First-principles data

Q: What does PET-OMat-S (machine-learned potential) give for ordered W0.5Mo0.5Co3 in P-6m2, hexagonal?
A: The volume per atom is 11 A^3/atom.

Task: estimate the GGA-PBE result for spinel magnesium scandium sulfide.
Answer: volume per atom 22 A^3/atom
When it is measured, the volume is 21.43 Å³/atom (diffraction).

Q: What does GGA-PBEsol give for defect chalcopyrite Al2HgSe4 in I-4, tetragonal (at 2 GPa)?
A: The volume per atom is 24 A^3/atom.
Experimentally, Al2HgSe4 (I-4) at ambient pressure has a volume of 24.99 Å³/atom (diffraction).

Task: estimate the PET-MAD-S 1.6 (machine-learned potential) result for AlGaIn2O6 in R3, rhombohedral.
Answer: volume per atom 11 A^3/atom

Task: estimate the MACE-MPA-0 (machine-learned potential) result for LuGa2AlO6 in Cm (at 3 GPa).
Answer: volume per atom 12 A^3/atom

Q: What does PBE+D3(BJ) give for NbSe2Ta2Te4 in Cm, monoclinic?
A: The volume per atom is 24 A^3/atom.

Task: estimate the GGA-PBE result for FeAl2F9 in P-3m1 (-2% biaxial strain in the (0001) plane).
Answer: volume per atom 13 A^3/atom

Q: What does GGA-PBEsol give for MgTe3Zn2 in Imm2, orthorhombic?
A: The volume per atom is 30 A^3/atom.